{"compound": "SrCoReO₆", "space_group": "P4/nmm, no. 129", "method": "r2SCAN+U", "atomic volume [Å³/atom]": 12.9}
{"compound": "MnNiSb₂", "space_group": "P3̄m1, no. 164", "method": "r2SCAN+rVV10", "calculated energy band gap [eV]": 0.00}
{"compound": "Cr2CClF", "space_group": "P3m1", "method": "r2SCAN+rVV10", "site magnetic moment (max.) [Bohr magnetons]": 2.44, "net magnetization [T]": 0.00}
{"compound": "Li₂MnOSe", "space_group": "Pmma, no. 51", "method": "r²SCAN", "site magnetic moment (max.) [Bohr magnetons]": 3.88, "net magnetization [T]": 0.00, "energy gain of the FM state over the most stable alternative spin configuration [meV per magnetic atom]": -136}
{"compound": "TbFe₂Si₂", "space_group": "I4/mmm, no. 139", "method": "PBE", "atomic volume [Å³/atom]": 15.0}
{"compound": "V2SiO7", "space_group": "C2", "method": "PBE", "atomic volume [Å³/atom]": 28.4}
{"compound": "KBaOs2O6", "space_group": "Fm-3m", "method": "r²SCAN", "formation enthalpy [eV/atom]": -1.67}
{"compound": "H2SeO3", "space_group": "P-1", "method": "r2SCAN+D4", "total magnetic moment per atom [μ_B/atom]": 0.00}
{"compound": "RbOH·2H₂O", "space_group": "I4mm, no. 107", "method": "r²SCAN", "mass density [g/cm³]": 2.62, "cohesive energy [eV/atom]": 3.53}
{"compound": "tetragonal strontium molybdate(VI)", "method": "r²SCAN", "mass density [g/cm³]": 4.69, "decomposition energy (negative if stable) [meV atom⁻¹]": -263, "cohesive energy [eV/atom]": 5.90, "experiment": "density = 4.701 g/cm³ (tetragonal, 298 K)"}
{"compound": "TlBaBr3", "space_group": "Pnma", "method": "r2SCAN+rVV10", "mass density [g/cm³]": 5.46, "decomposition energy (negative if stable) [meV atom⁻¹]": 34, "cohesive energy [eV/atom]": 3.69}
{"compound": "β-Rh₂As", "method": "r²SCAN", "total magnetic moment per atom [μ_B/atom]": 0.00}
{"compound": "MgTi₂CrPt₄", "space_group": "I4/mmm, no. 139", "method": "r²SCAN", "total magnetic moment per atom [μ_B/atom]": 0.27}
{"compound": "V₅F₁₈", "space_group": "C2/m, no. 12", "method": "r2SCAN+U", "atomic volume [Å³/atom]": 17.5}
{"compound": "BaMnSiTe₄", "space_group": "I4̄, no. 82", "method": "r2SCAN+rVV10", "elastic shear modulus [GPa]": 13, "Young's modulus [GPa]": 34}
{"compound": "GdRuPb", "space_group": "P6̄2m, no. 189", "method": "r²SCAN", "site magnetic moment (max.) [Bohr magnetons]": 7.13, "net magnetization [T]": 1.23, "unsigned degree of spin polarisation at EF [%]": 13}
{"compound": "MnFeBeB", "space_group": "Pmc2₁, no. 26", "method": "r²SCAN", "mass density [g/cm³]": 6.17, "decomposition energy (negative if stable) [meV atom⁻¹]": 68, "cohesive energy [eV/atom]": 4.72, "DOS(EF) [per eV per atom]": 0.27}
{"compound": "GdZrReB6", "space_group": "Pmma", "method": "r²SCAN", "mass density [g/cm³]": 8.82, "cohesive energy [eV/atom]": 6.82, "DOS(EF) [per eV per atom]": 0.09}
{"compound": "SrIrIn", "space_group": "Pnma, no. 62", "system": "spin-paired calculation", "method": "r²SCAN", "calculated energy band gap [eV]": 0.00}
{"compound": "beta-SnSe", "space_group": "Cmcm", "method": "r2SCAN+rVV10", "atomic volume [Å³/atom]": 26.4, "experiment": "SnSe (Fm-3m): volume = 27.27 Å³/atom (diffraction)"}
{"compound": "PbS2", "space_group": "I4/mcm", "method": "r²SCAN", "mass density [g/cm³]": 6.30, "decomposition energy (negative if stable) [meV atom⁻¹]": 45, "cohesive energy [eV/atom]": 3.31}
{"compound": "CsMoF₆", "space_group": "P1̄, no. 2", "method": "r2SCAN+U", "formation enthalpy [eV/atom]": -2.88, "experiment": "CsMoF6 (phase not stated): formation enthalpy = -2092 kJ/mol"}
{"compound": "MnRhIrSi", "space_group": "F4̄3m, no. 216", "method": "r²SCAN", "atomic volume [Å³/atom]": 13.3}
{"compound": "Nb₂Ni₆B₇", "space_group": "P3̄, no. 147", "method": "PBE", "mass density [g/cm³]": 7.30, "decomposition energy (negative if stable) [meV atom⁻¹]": 88, "cohesive energy [eV/atom]": 6.14, "DOS(EF) [per eV per atom]": 0.58}